{"compound": "CuBa2O2I", "space_group": "Pmmn", "experiment": "CuBa2O2I (P21/m): volume = 28.10 Å³/atom (diffraction)", "method": "r²SCAN+rVV10", "volume [Å³ per atom]": 28.9}
{"compound": "zirconium monophosphide", "space_group": "Fm-3m", "experiment": "volume = 18.30 Å³/atom (diffraction)", "method": "r²SCAN+rVV10", "volume [Å³ per atom]": 18.4}
{"compound": "K2Ca2Si2O7", "space_group": "P-31m", "method": "DFT-r2SCAN", "volume [Å³ per atom]": 13.4}
{"compound": "La4N2S3", "space_group": "Pnnm", "method": "DFT-r2SCAN", "volume [Å³ per atom]": 23.9}